DFT results

r²SCAN+D3(BJ) gives a two-dimensional crystal of Ge1 S2 Se2 Sn1 (space group Pm, monoclinic) (2-layer) a mean NN distance of 2.510 Å, a height difference Δz between the highest and lowest atoms of 9.048 Å and an average layer spacing d_avg of 6.056 Å.

As measured, bulk ZrO2 (tetragonal, P42/nmc) has a band gap of 5.8 eV. PBE0@PBE gives a (100)-oriented tetragonal zirconia surface (9.0 Å thin film) a calculated band gap of 5.63 eV.

PBE predicts that scandium indium nitride (Sc3InN4) (space group Pmmm, orthorhombic) has a calculated width of the largest electronic gap close to EF of 0.706 eV and a calculated ε(lowest unoccupied) − ε(highest occupied) of 0.706 eV.

SevenNet-l3i5 (machine-learned potential) gives a neutral W-on-Se antisite (W_{Se}) (next to 3 Mo) in Mo1 Se2 Te2 W1 (space group P3m1, trigonal) (24-atom supercell, referenced to the pure elements) (remark: doubtful: it includes the strain energy of another functional's geometry) an E_form of 5.67 eV.

As measured, InSb (F-43m) has an ionisation energy of 4.9 eV. PBE gives a (11-20)-oriented wurtzite indium antimonide surface (9.1 Å thin film) a valence band maximum below the vacuum level of 4.70 eV.

MACE-MPA-0 (machine-learned potential) predicts that C2 Li3 Na1 O6 (space group C2/m, monoclinic) has a volume of 12.4 Å³ per atom.

PBE+D3(BJ) gives a two-dimensional crystal of S3 Sb4 Se3 (space group Pmn2_1, orthorhombic) (2-layer) a cleavage energy Ecl of 0.51 J m⁻².

LDA predicts that P incorporated on the Te sublattice (P_{Te}) (site 2 of 2) in mitrofanovite Pt3Te4 (space group R-3m, rhombohedral) (1 out of 16) has a N(E) within ~0.4 eV of EF of 0.365 states/eV per atom.

In experiments on bulk Cs2SnCl6 (Fm-3m), the optical gap is 4.89 eV (powder, diffuse reflectance). r2SCAN gives a (111)-oriented vacancy-ordered double perovskite cesium hexachlorostannate surface (space group Fm-3m, cubic) (6.0 Å thin film) a calculated min. direct gap of 3.533 eV.

r2SCAN predicts that a (100)-oriented Ge1 Si1 W1 surface (space group I4mm, tetragonal) (6.5 Å thin film) has a mean NN distance of 2.575 Å, a slab thickness d between the centres of the outermost atoms of 5.134 Å and a closest atom–atom distance of 2.522 Å.

rev-vdW-DF2 gives a neutral Sb-on-Ge antisite (Sb_{Ge}) in GeSb2Te4 (GST124) (space group R3m, rhombohedral) (28-atom host supercell) a mean outward NN displacement Δr around the defect of 0.098 Å and a displacement d_max of the most displaced host atom of 0.129 Å.

LDA gives I incorporated on the Te sublattice (I_{Te}) in As2 C2 Te1 (space group P-3m1, trigonal) (1 out of 7) a N(E) within ~0.4 eV of EF of 0.247 states/eV per atom.

MACE-MPA-0 (machine-learned potential) gives Sn incorporated on the Al sublattice (Sn_{Al}) in TiNbRu4Al2 intermetallic (space group R-3m, rhombohedral) (1 out of 8) a substitution energy E_sub of 0.93 eV.

PBEsol gives the (010) surface of Ga2AlAs3 (space group Cm) (12.1 Å film) an E_surf of 0.77 J m⁻².

PBEsol gives vanadium incorporated on the Ge sublattice in Li4GeO4 (lithium orthogermanate) (space group Cmcm, orthorhombic) (1 out of 4) a substitution energy E_sub of -1.20 eV.

WC predicts that a (0001)-oriented Ni3Sn-type lanthanum trialuminide surface (space group P6_3/mmc, hexagonal) (9.2 Å thin film) (remark: doubtful: it includes the strain energy of another functional's geometry) has an E_surf of 1.24 J m⁻².

rev-vdW-DF2 gives Bi substituting for Se (next to 3 W) in WTaSe2Te2 (space group P3m1) (1 in 8) a substitution energy E_sub of 2.07 eV.

MACE-MPA-0 (machine-learned potential) predicts that a (100)-oriented Ge1 Ni2 Si1 surface (space group Pmn2_1, orthorhombic) (10.1 Å thin film) has an E_surf of 1.58 J m⁻².

PBEsol gives Te incorporated on the Cl sublattice (Te_{Cl}) (next to 3 Hf and 3 N) in a sheet of Cl2 Hf1 N2 Zr1 (1 out of 8) an a-axis length of 3.572 Å, a height difference Δz between the highest and lowest atoms of 6.676 Å, an average bond length at the dopant site (6 nearest neighbors) of 3.242 Å and a relative change in area per atom of 0.131 %.

PBE gives a film, in (0001) orientation, of Tc (technetium) (~9 Å thick, outermost Tc replaced by W) a N(E) within ~0.2 eV of EF of 1.154 states/eV per atom.

PBE gives Bi incorporated on the Ge sublattice (Bi_{Ge}) in Ge1 O4 Si1 (space group C222_1, orthorhombic) (1 out of 4) a calculated width of the largest electronic gap close to EF of 3.288 eV and a calculated ε(lowest unoccupied) − ε(highest occupied) of 0.560 eV.

PBE predicts that V substituting for Ti in LiSrTiH6 (space group F-43m) (1 in 4) has a net spin magnetic moment per cell of 5 Bohr magnetons and a largest local magnetic moment (spin contribution) of 1.953 Bohr magnetons.

PBEsol predicts that a neutral Te vacancy (V_{Te}) (site 1 of 4) in a sheet of As1 Br1 Sb4 Te4 (20-atom host supercell) (remark: doubtful) has an electron affinity (EA) of 5.12 eV.

RPBE predicts that a neutral F vacancy (V_{F}) (site 2 of 2) in trirutile-type lithium hexafluorotitanate (36-atom host supercell) has a calculated width of the largest electronic gap close to EF of 4.543 eV and a calculated ε(lowest unoccupied) − ε(highest occupied) of 0.000 eV.

PBE0@PBE gives a sheet of Sn3GeSSe7 (space group Pm) (1 layer) a calculated min. direct gap of 1.909 eV.

In experiments on Al0.5In0.5N (alloy, wurtzite, P63mc), the optical gap is 2.56 eV (film, sputtered on sapphire, degenerate n-type 10^20-10^21 cm-3, Burstein-Moss shifted). HSE06@PBE predicts that the (100) surface of InAlN2 (space group Pna21) (14.4 Å film) has a calculated min. direct gap of 2.168 eV.

PBEsol predicts that half-Heusler NiZnSb has an a-axis length of 5.847 Å, a mass density of 8.168 g/cm³, a mean NN distance of 2.532 Å and a closest atom–atom distance of 2.532 Å.

SevenNet-l3i5 (machine-learned potential) gives Co incorporated on the Ni sublattice (Co_{Ni}) in B2 nickel monoaluminide (space group Pm-3m, cubic) (1 out of 16) a substitution energy E_sub of 0.08 eV.

PBEsol gives a two-dimensional crystal of As2 S5 Sb2 Se1 (remark: doubtful) an electron affinity (EA) of 4.82 eV.

RPBE predicts that a (110)-oriented antifluorite magnesium silicide surface (8.9 Å thin film) (remark: doubtful: it includes the strain energy of another functional's geometry) has an E_surf of 0.72 J m⁻².

MACE-MPA-0 (machine-learned potential) predicts that a neutral Li-on-Sb antisite (Li_{Sb}) in lithium palladium antimonide (LiPd2Sb) (space group Fm-3m, cubic) (32-atom supercell, referenced to the pure elements) has an E_form of 0.67 eV.

PBE gives MoRe intermetallic (space group R-3m, rhombohedral) a formation energy per atom of 0.21 eV per atom.